Computed values

Crystal	Symmetry	System	Theory	Remark	Result	experiment
Co2NiAg	I4/mmm	-	PBEsol	-	density 9.861 g/cm³; mean distance to the nearest neighbour 2.526 Å; lattice constant a 3.572 Å; lattice constant c 7.508 Å; mean distance from the Ag site to its 12 nearest neighbours 2.569 Å	-
NaSn2	I4/mmm	-	PBEsol	-	density 5.351 g/cm³; mean distance to the nearest neighbour 3.171 Å; lattice constant a 3.919 Å; lattice constant c 10.53 Å; mean distance from the Sn site to its 12 nearest neighbours 3.413 Å	-
rocksalt ScS	Fm-3m	biaxially strained by -1% in the (001) plane	r2SCAN	-	density 3.664 g/cm³; mean distance to the nearest neighbour 2.583 Å; shortest distance from S to its first shell of neighbours 2.583 Å; longest distance from S to its first shell of neighbours 2.616 Å; strain normal to the (001) plane 0.286 %	unstrained ScS (NaCl type, Fm-3m): density = 3.66 g/cm³ (298 K)
AlPN2	C2/m	-	rev-vdW-DF2	-	density 2.874 g/cm³; mean distance to the nearest neighbour 1.717 Å; lattice constant a 13.82 Å; lattice constant b 2.896 Å; lattice constant c 5.190 Å; β of the conventional cell 106.9 °	-
TaNb3Sb4	Cm	-	PBE	-	density 9.167 g/cm³; mean distance to the nearest neighbour 2.804 Å; lattice constant a 7.488 Å; lattice constant b 7.488 Å; lattice constant c 12.79 Å; β of the conventional cell 107.0 °	-
B1 LaP	-	biaxially strained by -2.4% in the (001) plane	PBE	-	density 5.296 g/cm³; mean distance to the nearest neighbour 2.954 Å; shortest distance from P to its first shell of neighbours 2.954 Å; longest distance from P to its first shell of neighbours 3.052 Å; strain normal to the (001) plane 0.829 %	unstrained LaP (cubic, Fm-3m): density = 5.18 g/cm³
Re2S3Se	Cm	-	PBE+D3(BJ)	-	density 8.500 g/cm³; mean distance to the nearest neighbour 2.406 Å; lattice constant a 12.39 Å; lattice constant b 3.045 Å; lattice constant c 5.751 Å; β of the conventional cell 99.63 °	-
delta-NbN	-	-	PBEsol	-	density 8.504 g/cm³; mean distance to the nearest neighbour 2.186 Å; lattice constant a 4.371 Å; mean distance from the Nb site to its 6 nearest neighbours 2.186 Å	density = 8.3 g/cm³ (δ, cubic), a = 4.42 Å (rock salt)
Ni2NF	R3m	-	PBEsol	-	density 5.675 g/cm³; mean distance to the nearest neighbour 1.828 Å; lattice constant a 3.045 Å; lattice constant c 16.45 Å; mean distance from the Ni site to its first shell of neighbours 1.774 Å	-
beta-FeB	Pnma	-	PBE	doubtful	density 6.760 g/cm³; mean distance to the nearest neighbour 1.993 Å; lattice constant a 4.633 Å; lattice constant b 2.553 Å; lattice constant c 5.537 Å; mean distance from the B site to its 8 nearest neighbours 2.073 Å	density = 6.75 g/cm³, a = 5.501, b = 2.948, c = 4.06 Å (powder X-ray diffraction, on the paper's own axes)
Cs2ZnS2	Ibam	-	LDA	-	density 4.440 g/cm³; mean distance to the nearest neighbour 2.768 Å; lattice constant a 7.002 Å; lattice constant b 13.54 Å; lattice constant c 6.237 Å; mean distance from the Zn site to its 4 nearest neighbours 2.351 Å	-
Al4AsP3	P-43m	-	PBE	-	density 2.663 g/cm³; mean distance to the nearest neighbour 2.401 Å; lattice constant a 5.561 Å; mean distance from the Al site to its 4 nearest neighbours 2.408 Å	-
TiPtSe4	P2/m	-	PBE+D3(BJ)	-	density 7.460 g/cm³; mean distance to the nearest neighbour 2.539 Å; lattice constant a 5.648 Å; lattice constant b 3.644 Å; lattice constant c 6.047 Å; β of the conventional cell 91.64 °	-
ScTaO2S2	R-3m	-	PBEsol	-	density 6.165 g/cm³; mean distance to the nearest neighbour 2.220 Å; lattice constant a 4.409 Å; lattice constant c 15.46 Å; mean distance from the Sc site to its 8 nearest neighbours 2.589 Å	-
CaIn2Se4	Aem2	-	PBEsol	-	density 4.980 g/cm³; mean distance to the nearest neighbour 2.632 Å; lattice constant a 10.24 Å; lattice constant b 8.561 Å; lattice constant c 8.909 Å; mean distance from the Ca site to its 4 nearest neighbours 2.938 Å	-
BAlAsSb	R3m	-	PBE	-	density 4.514 g/cm³; mean distance to the nearest neighbour 2.344 Å; lattice constant a 3.875 Å; lattice constant c 19.90 Å; mean distance from the B site to its 4 nearest neighbours 2.312 Å	-
VO2	Fm-3m	at 3 GPa	PBE	-	density 5.189 g/cm³; mean distance to the nearest neighbour 2.050 Å; shortest distance from V to another atom 2.050 Å	VO2 (P21/c) at ambient pressure: density = 4.65 g/cm³
TaV2RuCN3	P3m1	-	PBE	-	density 9.388 g/cm³; mean distance to the nearest neighbour 2.104 Å; lattice constant a 2.864 Å; lattice constant c 10.90 Å; mean distance from the Ru site to its 6 nearest neighbours 2.179 Å	-
FeB-type HfSi	-	-	r2SCAN	-	density 10.16 g/cm³; mean distance to the nearest neighbour 2.575 Å; lattice constant a 6.859 Å; lattice constant b 3.773 Å; lattice constant c 5.220 Å; mean distance from the Hf site to its 7 nearest neighbours 2.745 Å	density = 10.27 g/cm³ (FeB type), a = 6.889, b = 3.772, c = 5.223 Å (diffraction, on the paper's own axes)
SnCdSeTe	R3m	-	rev-vdW-DF2	-	density 6.575 g/cm³; mean distance to the nearest neighbour 2.964 Å; lattice constant a 4.300 Å; lattice constant c 20.71 Å; mean distance from the Cd site to its 6 nearest neighbours 2.969 Å	-
SrPbTiSnS6	F-43m	-	PBE	-	density 4.610 g/cm³; mean distance to the nearest neighbour 2.621 Å; lattice constant a 9.803 Å; mean distance from the S site to its 2 nearest neighbours 2.451 Å	-
Mo6AlGe	Pm-3	-	PBE	-	density 9.186 g/cm³; mean distance to the nearest neighbour 2.553 Å; lattice constant a 4.961 Å; mean distance from the Ge site to its 12 nearest neighbours 2.773 Å	-
BiTiAl2O6	R3	-	PBEsol	-	density 6.519 g/cm³; mean distance to the nearest neighbour 1.952 Å; lattice constant a 5.191 Å; lattice constant c 13.32 Å; mean distance from the Ti site to its 6 nearest neighbours 2.079 Å	-
CuScI3Br	Cm	-	PBE+D3(BJ)	-	density 5.110 g/cm³; mean distance to the nearest neighbour 2.695 Å; lattice constant a 13.49 Å; lattice constant b 3.958 Å; lattice constant c 7.017 Å; β of the conventional cell 99.17 °	-